Calculated properties

Task: estimate the MACE-MPA-0 (machine-learned potential) result for ordered InAs$_{0.875}$Sb$_{0.125}$ (space group I$\bar{4}$2m, tetragonal).
Answer: compression modulus 49 GPa

Task: estimate the PBEsol result for Fe$_4$Co$_3$Pt (space group I4/mmm, tetragonal).
Answer: cell volume per atom 12 Å³/atom

Q: What does PET-OMat-S (machine-learned potential) give for V3Rh3Co2 (space group Immm)?
A: The shear modulus (VRH average) is 90.82 GPa, the Young's modulus (Voigt–Reuss–Hill average) is 238.7 GPa, the ν$_H$ is 0.314, the speed of sound (longitudinal, polycrystalline) is 5.988 km/s, the polycrystalline transverse sound velocity is 3.116 km/s and the Debye temperature (elastic) is 443.1 K.

Task: estimate the optPBE-vdW result for Lu$_3$O (space group P6$_3$22, hexagonal).
Answer: cell volume per atom 21 Å³/atom

Task: estimate the AM05 result for UAsTe (space group P4/nmm, tetragonal) (+4.5% biaxial strain in the (001) plane).
Answer: cell volume per atom 25 Å³/atom
When unstrained UAsTe (P4/nmm) is measured, the volume is 25.36 Å³/atom (diffraction).

Task: estimate the r2SCAN+D3(BJ) result for C$_5$H$_5$NO$_3$S (space group P2$_1$/c, monoclinic) (at 6 GPa).
Answer: electron effective mass 1.60 m₀

Task: estimate the HSE06 result for Lu (space group P63/mmc) (remark: without LO-TO splitting).
Answer: highest phonon wavenumber at q = 0 (without LO–TO splitting) 124 cm⁻¹

Task: estimate the r²SCAN result for KMoBr$_6$ (space group R$\bar{3}$m, rhombohedral).
Answer: largest local magnetic moment (spin contribution) 0.954 μB

Task: estimate the EAM (force field) result for Ti$_4$CoCu$_8$Al$_3$ (space group P4/mmm, tetragonal) (remark: doubtful: it relaxed to a cell whose proportions differ from the given one's by over 8%).
Answer: cell volume per atom 14 Å³/atom

Q: What does HSE06 give for Ti$_3$Fe$_2$Pt (space group P4/mmm, tetragonal)?
A: The DOS within ~0.2 eV of E$_F$ is 0.338 states/eV per atom.

Q: What does PBEsol give for Co$_4$Pd$_5$PtNi$_2$ (space group P1, triclinic) (P1 order with 25% unlike pairs)?
A: The total magnetic moment per atom is 0.9 μB per atom.

Q: What does PBEsol give for Co$_3$AuSn$_2$ (space group P$\bar{3}$m1, trigonal) (spins alternating (11-20) planes)?
A: The DOS within ~0.4 eV of E$_F$ is 0.920 states/eV per atom, the largest local magnetic moment (spin contribution) is 0.466 μB and the total energy with respect to the ferromagnetically initialised solution is 5.53 meV per Co atom.

Task: estimate the MACE-MPA-0 (machine-learned potential) result for In$_4$NSb$_3$ (space group R3m, rhombohedral) (at 3 GPa).
Answer: cell volume per atom 29 Å³/atom

Q: What does MS-PBEl give for Ti$_3$VC$_2$P$_2$ (space group P$\bar{3}$m1, trigonal)?
A: The DOS within ~0.4 eV of E$_F$ is 0.424 states/eV per atom.

Task: estimate the HSE06 result for La$_2$AgPb (space group Fm$\bar{3}$m, cubic).
Answer: DOS within ~0.2 eV of E$_F$ 0.799 states/eV per atom, mean carrier speed at the Fermi energy 2.776 10⁵ m/s, shear modulus (VRH average) 19.03 GPa, Young's modulus (Voigt–Reuss–Hill average) 51.00 GPa, single-crystal elastic constant C11 69.30 GPa and single-crystal elastic constant C12 45.11 GPa

Q: What does HSE06 give for Cd$_2$SnSe$_3$S (space group Cm, monoclinic) (Cm order with 50% unlike pairs)?
A: The cell volume per atom is 29 Å³/atom.

Q: What does HSE06 give for Ca$_2$HgO$_3$ (space group Immm, orthorhombic)?
A: The heat of formation is -2.1 eV/atom.

Q: What does r²SCAN give for Cr$_3$NiAl$_4$ (space group P4/mmm, tetragonal)?
A: The D$_{calc}$ is 5.020 g/cm^3, the mean NN distance is 2.575 angstrom, the cell length a is 2.993 angstrom, the unit-cell parameter c is 11.91 angstrom and the mean Ni-site bond distance (CN = 8) is 2.522 angstrom.

Task: estimate the LDA result for BaLi$_2$O$_2$ (space group I4$_1$/amd, tetragonal).
Answer: directionally averaged hole effective mass (harmonic mean) 1.090 m₀

Task: estimate the PBEsol result for Ni3Ge4 (space group R-3m).
Answer: cell volume per atom 14 Å³/atom

Task: estimate the r²SCAN result for LuScGe$_2$O$_7$ (space group C2, monoclinic).
Answer: heat of formation -2.8 eV/atom

Q: What does HSE06 give for MgNi$_2$O$_3$ (space group C2/c, monoclinic) (remark: not the ground state)?
A: The computed band gap is 3.6 eV.

Q: What does PBEsol give for Cu$_2$SiTe$_3$ (space group Cc, monoclinic)?
A: The heat of formation is -0.1 eV/atom.

Q: What does PBEsol give for ZrTiCoSi2 (space group I-4m2)?
A: The total magnetic moment per atom is 0.2 μB per atom.

Q: What does PBEsol+DMFT give for Fe$_3$PtNi$_4$ (space group C2/m, monoclinic) (-1.5% biaxial strain in the (010) plane)?
A: The largest long-lived d-shell local moment in the paramagnetic state is 2.320 μB and the largest instantaneous d-electron local moment is 2.631 μB.

Task: estimate the EAM (force field) result for CoNiAg (space group P3m1, trigonal).
Answer: compression modulus 135 GPa

Q: What does HSE06 give for Li$_2$MnCl$_4$ (space group I$\bar{4}$2m, tetragonal) (spins up-up-down)?
A: The computed band gap is 5.9 eV.

Task: estimate the PET-OMat-S+D3(BJ) (machine-learned potential) result for CaPS$_3$ (space group R$\bar{3}$, rhombohedral) (+4.5% uniaxial strain along [1-100]).
Answer: cell volume per atom 23 Å³/atom

Q: What does HSE06 give for Sn$_2$Si$_2$CGe$_3$ (space group Cmm2, orthorhombic) (+1.5% shear strain between [001] and [010])?
A: The DOS within ~0.2 eV of E$_F$ is 0.057 states/eV per atom.

Task: estimate the PBE0 result for Cu$_2$HgTiS$_4$ (space group I$\bar{4}$2m, tetragonal) (+2.25% uniaxial strain along [100]).
Answer: computed band gap 1.9 eV

Task: estimate the HSE12 result for Hf2ZnAl (space group Pmmm).
Answer: cell volume per atom 19 Å³/atom

Q: What does GLLB-SC give for ZnSnAsP (space group I212121) (+1.2% uniaxial strain along [100])?
A: The directionally averaged hole effective mass (harmonic mean) is 0.124 m₀.